Computed values

PBEsol gives the point defect Vac$_\text{As}^{0}$ in Ga$_{2}$NAs [P3m1] (36-atom simulation cell, with respect to the elemental phases) a formation energy of 0.22 eV.
PBEsol gives a (11$\bar{2}$0)-oriented surface of ordered In$_{0.5}$Al$_{0.5}$As$_{0.5}$Sb$_{0.5}$ [R3m] (slab thickness = 4.4 Å) an electron affinity of 3.66 eV.
PBE+D3 predicts that ordered Mg$_{0.125}$Zn$_{0.875}$S [P3m1] (remark: doubtful: it includes the strain energy of another functional's geometry) has an energy of mixing from ZnS and MgS in the P63mc structure of 10.30 meV/atom.
LDA predicts that MnCo$_{3}$ [R$\bar{3}$m] has a net magnetic moment of 1.91 μB per atom. Experimentally, Co0.75Mn0.25 (alloy, Fm-3m) has a saturation moment per atom of 0.5 μB (magnetisation).